Calculations on the neutral Sc_{Co} defect in Sc2Co3Pt in P63/mmc (36-atom cell, from the pure elements) with r²SCAN (remark: doubtful: it includes the strain energy of another functional's geometry) yield a formation enthalpy of 1.40 eV.

Calculations on Se substituting for C in Ti2GaC MAX phase in P63/mmc (1 in 8) with r²SCAN yield a lattice constant a of 3.124 Å, a lattice parameter c of 13.35 Å, an average bond length at the dopant site (6 nearest neighbors) of 2.341 Å and a per-atom volume change ΔV/V0 of 3.590 %.

With MS-B86bl, we obtain for Mg2ZnCdS4 in Cm a harmonic mean of the directional hole effective masses of 0.629 m_e.

With r²SCAN, we obtain for Sc5Co4Sn in P4/mmm (remark: doubtful: it relaxed to a cell whose proportions differ from the given one's by over 8%) an atomic volume of 17.0 Å3/atom.

With optB88-vdW, we obtain for the Pb_{Sn} defect in Sc2Pd2Sn in P4/mbm (1 in 6) an electronic density of states near the Fermi level (within about 0.4 eV) of 0.594 states/eV per atom.

Calculations on Rh2Au3Zn4 in P-3m1 with r2SCAN+SOC (remark: doubtful: it includes the strain energy of another functional's geometry) yield a formation energy per atom of -0.31 eV per atom.

Calculations on BaLaGeSn in Amm2 with r²SCAN yield an atomic volume of 33.0 Å3/atom.

Calculations on the Cu_{Fe} defect (next to 4 Co, 4 Fe, 2 Ni and 2 Pt) in Fe4CoPtNi2 in Pmm2 (1 in 16) with vdW-DF (remark: doubtful: the cells may differ in a second way, such as a distortion that only some of them made, so their differences needn't come from the stated change) yield an electronic density of states near the Fermi level (within about 0.4 eV) of 0.860 states/eV per atom and a spin polarization ratio near the Fermi energy of -56.98 %.

Calculations on TiRhCoSn in F-43m with PET-OMat-S (machine-learned potential) (remark: not the ground state; without LO-TO splitting) yield a highest-frequency Γ mode without LO–TO splitting of 199 cm⁻¹.

Calculations on Si substituting for As (site 1 of 4) in Ga2AlAs2Sb in P3m1 (1 in 12) with LDA (remark: doubtful: it includes the strain energy of another functional's geometry) yield a substitutional energy of 1.17 eV.

Calculations on the neutral V_{S} defect in Mn2GeS4 in Fd-3m (28-atom cell) with r²SCAN yield an electronic density of states near the Fermi level (within about 0.4 eV) of 0.242 states/eV per atom, a spin polarization ratio near the Fermi energy of 58.44 %, a net spin magnetisation per cell of 38.95 μ_B and a max. atomic spin moment ms of 4.378 μ_B.

With r2SCAN+D3(BJ), we obtain for TiVSn2S8 in P2/m a formation energy per atom of -0.88 eV per atom.

Calculations on the α-cristobalite SiO2(101) surface (8.2 Å film) with HISS yield a calculated Eg (direct) of 8.378 eV. Experiment gives bulk SiO2 (P42/mnm) an optical gap of 8.75 eV (single crystal, 290 K, optical absorption threshold).

With HSE06, we obtain for the neutral V_{Se} defect (site 2 of 2) in KBiSe2 in R3m (28-atom cell) a calculated maximum bandgap in the neighbourhood of the Fermi energy of 1.241 eV and a calculated HOMO-LUMO energy gap ΔEHL of 1.241 eV. When undoped KBiSe2 (R-3m) is measured, the band gap is 1.09 eV (powder, diffuse reflectance).

With HSEsol, we obtain for LaAgCu in C2/m an electronic density of states near the Fermi level (within about 0.2 eV) of 0.546 states/eV per atom.

With HSE06, we obtain for the neutral V_{C} defect (site 1 of 2) in ZrNb2C3 in Immm (30-atom cell, from the pure elements) (remark: doubtful: it includes the strain energy of another functional's geometry) a formation enthalpy of 0.07 eV.

Calculations on Ta2Mo in P-3m1 with TASK yield an electronic density of states near the Fermi level (within about 0.4 eV) of 0.900 states/eV per atom.

With LDA, we obtain for the LaSc2In3(101) surface in P4/mmm (10.3 Å film) a WF of 3.66 eV.

With PET-OMAD-S (machine-learned potential), we obtain for MgGa2S2Se2 in P1 an atomic volume of 23.3 Å3/atom.

With vdW-DF-cx, we obtain for KSeO4 in P-1 an atomic volume of 16.4 Å3/atom.

Calculations on the TlTaSe3(001) surface in Pnma (7.4 Å film) with GGA-PBEsol yield an ionization potential (IP) of 5.04 eV.

Calculations on Ga5N3As2 in C2 with r²SCAN yield a formation energy per atom of -0.36 eV per atom.

Calculations on the F_{O} defect (site 4 of 4) in Sn3GeO8 in Pmmm (1 in 16) with r²SCAN yield a substitutional energy of 0.75 eV.

Calculations on the (001) surface of CeO in Fm-3m (7.4 Å film) with r²SCAN yield an average distance from each atom to its closest neighbor of 2.436 Å, a distance between the top and bottom atomic planes of the slab of 5.106 Å and a shortest interatomic distance of 2.385 Å.